Computed values

When TaNbV2P4 (space group Cm) is calculated with PBEsol, the DOS near EF (about ±0.4 eV) is 0.324 states/eV per atom and the excess enthalpy over a mechanical mixture of Cm TaNb3P4 and Cm TaV3P4 is 23.09 meV atom⁻¹.

We ran MACE-MPA-0 (machine-learned potential) on GeHfSn2O8 (space group P-4m2) and found that its V/N is 28 A^3/atom.

We ran r²SCAN on cubic Hf3N4 and found that its theoretical max. energy gap near EF is 1.385 eV and its theoretical energy separation between the highest filled and lowest empty states is 1.385 eV. Measurements on Hf3N4 (I-43d) find a band gap of 1.8 eV (at an unstated temperature, by x-ray absorption and emission).

When Zr substituting for Nb in Ta2NbSi6 (space group C222) (1 in 4) is calculated with PBEsol (remark: doubtful: it includes the strain energy of another functional's geometry), the energy of substitution is 0.1 eV.

When In replacing Si (InSi) (10-fold site) in RuPdSi4 (space group R-3m) (1 in every 16 substituted) is calculated with PBE, the DOS near EF (about ±0.4 eV) is 0.395 states/eV per atom.

When a neutral Co-on-Ag antisite (next to 7 Ag, 3 Co and 2 Cu) in CoAg2Cu (space group Cm) (24-atom cell) is calculated with vdW-DF, the DOS near EF (about ±0.4 eV) is 0.922 states/eV per atom, the electron spin polarization in an energy window around EF is -66.98 %, the total magnetic moment per cell is 11.47 Bohr magnetons and the largest local magnetic moment (spin contribution) is 1.708 Bohr magnetons.

When N replacing C (NC) (site 2 of 2) in 4H-SiC (2.78% N substitution) is calculated with r²SCAN, the cell parameter a is 3.074 Å, the unit-cell edge length c is 10.07 Å, the average of the 4 shortest interatomic distances from the doping site is 1.911 Å and the lattice volume change on a per-atom basis is -0.279 %.

We ran PBE+D3(BJ) on a sheet of TiSSe (space group P3m1) (2L) (remark: doubtful) and found that its workfunction is 5.5 eV.

We ran PBEsol on Fe replacing Mo (FeMo) (site 2 of 3) in TiMo3C2Si2 (space group P3m1) (16.7% Fe substitution) and found that its cell parameter a is 3.050 Å, its unit-cell edge length c is 12.09 Å, its average of the 3 shortest interatomic distances from the doping site is 1.890 Å and its lattice volume change on a per-atom basis is -2.928 %.

We ran PBEsol on a neutral As-on-Pd antisite in SrPd2As2 (space group I4/mmm) (25-atom cell, from the pure elements) (remark: doubtful: it includes the strain energy of another functional's geometry) and found that its E_form is 1.7 eV.

We ran PBE on Pb5S3Se2 (space group Imm2) and found that its cell parameter a is 4.303 Å, its unit cell dimension b is 21.54 Å, its unit-cell edge length c is 6.112 Å, its D_calc is 7.562 g/cm^3, its mean nearest-neighbour (NN) spacing is 2.978 Å and its minimum interatomic distance is 2.943 Å.

We ran PET-OMat-S (machine-learned potential) on hexagonal diamond Si (10-10) (space group P63/mmc) (H-terminated 10.0 Å slab) and found that its γ (relative to bulk and molecular H2) is 0.082 J/m^2.

We ran PET-OMat-S (machine-learned potential) on HfCoNiSi2 (space group P4/nmm) and found that its Hill-averaged shear modulus GH is 83.74 GPa, its Hill-averaged Young's modulus is 217.5 GPa, its C11 is 263.4 GPa, its C12 is 127.0 GPa, its C13 is 141.4 GPa and its C33 is 278.9 GPa.

When a sheet of W3S4Se2 (space group Cm) (1 layer) is calculated with HSE06@PBE, the theoretical lowest direct bandgap is 2.417 eV.

We ran PBEsol on GaN (10-10) (5.5 Å thin film) and found that its surface formation energy is 1.6 J/m^2.

When a neutral Al vacancy (VAl) (next to 3 As and 1 P) in Al3PAs2 (space group P3m1) (24-atom supercell) is calculated with r²SCAN, the theoretical max. energy gap near EF is 1.365 eV and the theoretical energy separation between the highest filled and lowest empty states is 0.000 eV.

We ran PBEsol on the (100) surface of LuRu2Si2 (space group I4/mmm) (4.2 Å film) and found that its workfunction is 4.3 eV.

We ran HSE06 on a sheet of ScSbSe2Te (remark: doubtful) and found that its EA is 4.6 eV.

We ran PBEsol on a (11-20) film of CaMgSi (about 9 Å thick (on the ordered crystal's own axes), with Ag for the outermost Mg) and found that its workfunction is 3.6 eV.

When Mg2Cu3Si (10-10) (space group P63/mmc) (8.6 Å thin film) is calculated with AM05, the workfunction is 3.5 eV.

When N replacing O (NO) in ZnO (space group Imm2) (25% N-doped, under -4.5% (110) epitaxial strain) is calculated with LDA (VWN) (remark: doubtful), the total magnetic moment per cell is 0.001 Bohr magnetons and the largest local magnetic moment (spin contribution) is 0.000 Bohr magnetons.

We ran r2SCAN+D4 on InGaSe2 (space group P63mc) and found that its formation energy is -0.6 eV/atom.

We ran HSE06@PBE on SnGeO4 (0 0 1) (space group P21/c) (7.6 Å thin film) and found that its valence band maximum below the vacuum level is 8.6 eV.

When PbSnTe2 (space group R-3m) is calculated with PBEsol, the cell parameter a is 4.501 Å, the unit-cell edge length c is 22.09 Å, the D_calc is 7.472 g/cm^3, the mean nearest-neighbour (NN) spacing is 3.167 Å and the minimum interatomic distance is 3.150 Å.

We ran HSEsol on ScY2AlO6 (11-20) (space group P-6m2) (5.3 Å thin film) and found that its EA is 1.6 eV.

We ran HSE06@PBE on the (010) surface of GaAl4As5 (space group Cm) (6.0 Å film) and found that its theoretical band-gap energy is 1.0 eV.

When KSbS2 (0 0 1) (space group C2/c) (5.8 Å thin film) is calculated with r²SCAN, the surface formation energy is 0.2 J/m^2.

We ran PBEsol on GdN (1 1 0) (space group Fm-3m) (8.7 Å thin film) and found that its surface formation energy is 2.2 J/m^2.

We ran PBE on a (100) film of TiMoSi2 (approximately 8 Å thick, indexed in the ordered unit cell, with Ta on the outermost Ti sites) and found that its mean nearest-neighbour (NN) spacing is 2.447 Å, its geometric thickness (center to center of the outermost atoms) is 6.130 Å and its shortest interatomic distance between a substituted site and the remainder of the film is 2.473 Å.

When a sheet of CdI2-type MgI2 (space group P-3m1) (2 layers) is calculated with HSE06@PBE, the valence band maximum below the vacuum level is 7.0 eV.

When cubic BP (1 1 0) (16.0 Å thin film) is calculated with HSE06, the valence band maximum below the vacuum level is 5.9 eV.

We ran LDA on a neutral Mo vacancy (VMo) in TaMoSe4 (space group Cm) (36-atom cell, μi = μi(pure element)) (remark: doubtful: it includes the strain energy of another functional's geometry) and found that its E_form is 4.1 eV.